We ran HSE06@PBE on tetragonal HfO2 (under biaxial strain of -2% in the (110) plane) and found that its calculated Eg^dir is 6.422 eV. Measurements on unstrained HfO2 (monoclinic, P21/c) find a smallest direct gap of 5.61 eV (powder, 300 K, diffuse reflectance).
We ran PBE on Ba3TaTi2O9 (space group P4/mmm) (-3% uniaxial strain along [110]) and found that its average volume per atom is 13 Å³ per atom.
When tetragonal O8SiZr3 (space group P-4m2) is calculated with PBEsol, the average volume per atom is 11 Å³ per atom.
We ran PBE on rhombohedral BiKTe2 (space group R-3m) (+1.6% (0001) biaxial strain, out-of-plane dimension fixed) (remark: doubtful) and found that its directional harmonic mean hole mass ⟨1/mh*⟩⁻¹ is 1.438 m0.
When monoclinic AlGa2N6Sc3 (space group Cm) (in the In3Ga2AlN6 lattice) is calculated with PBEsol, the mean nearest-neighbour distance is 1.995 Å and the ⟨d⟩ from the Sc site to its 4 NNs is 2.101 Å.
When HfTi7Si8 (space group Pm) (-0.5% uniaxial strain along [010]) is calculated with PBEsol, the electronic density of states near the Fermi level (within about 0.4 eV) is 0.389 states/eV per atom, the E_strain is 0.295 meV atom⁻¹ and the uniaxial tensile stress (negative in compression) is -1.046 GPa.
When trigonal Al2Cu (space group P-3m1) (under biaxial strain of +1.5% in the (11-20) plane) is calculated with PET-OMat-S (machine-learned potential), the E_strain is 3.365 meV atom⁻¹ and the mean in-plane stress (negative in compression) is 2.578 GPa.
When trigonal MgO2Zn (space group P3m1) is calculated with PBE, the formation energy from the elements is -2.1 eV per atom.
We ran MACE-MPA-0 (machine-learned potential) on gamma-CuI and found that its bulk modulus is 38 GPa. When it is measured, the bulk modulus is 35.5 GPa.
When Hg4Te3S (space group Cmmm) is calculated with PET-MAD-S 1.6 (machine-learned potential), the average volume per atom is 28 Å³ per atom.
We ran PET-OMAD-S (machine-learned potential) on a sheet of Bi2Te3 (in-plane strain: +2.25%, biaxial) and found that its lowest zone-center optical phonon frequency (negative if imaginary) is 36.55 cm^-1.
When trigonal Al2InN4Sc (space group P3m1) (under biaxial strain of -2.25% in the (11-20) plane) is calculated with HSE06, the calculated Eg^dir is 2.783 eV.
When columbite O2Ti (+1.5% (100) biaxial strain, out-of-plane dimension fixed) is calculated with PBE (remark: doubtful), the conduction-band effective mass is 1.99 m0. In experiments on unstrained O2Ti (anatase, I41/amd), the electron mass is 1 m_e (smallest effective mass, slightly oxygen-deficient).
We ran PET-OMat-S (machine-learned potential) on monoclinic Si4Ti3W (space group Pm) (ε_[100] = -1%, uniaxial) and found that its average volume per atom is 15 Å³ per atom.
When KSrHfBiO6 (space group F-43m) (+1.5% biaxial strain in the (111) plane) is calculated with PET-OMat-S+D3(BJ) (machine-learned potential), the average volume per atom is 15 Å³ per atom.
We ran PBEsol on CdZnV2S7 (space group C2) and found that its average volume per atom is 23 Å³ per atom.
When hexagonal Ge2SiTi3W3 (space group P-62m) is calculated with revPBE, the average volume per atom is 16 Å³ per atom.
When rhombohedral N2SnZn (space group R3m) (under biaxial strain of +0.75% in the (11-20) plane) is calculated with PBE, the E_strain is 1.061 meV atom⁻¹ and the mean in-plane stress (negative in compression) is 1.743 GPa.
We ran PBE on trigonal GaN3Sc2 (space group P3m1) and found that its calculated Eg^dir is 2.434 eV.
When a sheet of CdI2 is calculated with PBE, the mean 2D Young's modulus is 20.37 N/m.
We ran PBE on tetragonal AsIn3P2 (space group I-4m2) (remark: without LO-TO splitting) and found that its highest-frequency Γ mode without LO–TO splitting is 304 cm^-1.
We ran PBE on rhombohedral AsIn2P (space group R3m) and found that its average volume per atom is 28 Å³ per atom.
We ran PBE on orthorhombic Hf2PbSi (space group Pmn21) and found that its volumetric mass density is 11.66 g/cc, its mean nearest-neighbour distance is 2.722 Å, its lattice constant a is 3.954 Å, its lattice constant b is 7.483 Å, its lattice parameter c is 5.701 Å and its mean distance between the Hf site and its first-shell neighbors is 2.807 Å.
When rhombohedral In2O3 (space group R-3) ([0001], [11-20] shear strain component = +1.8%) is calculated with PBEsol, the conduction-band effective mass is 0.18 m0. In the lab, unstrained In2O3 (Ia-3) shows an electron mass of 0.3 m_e (density-of-states).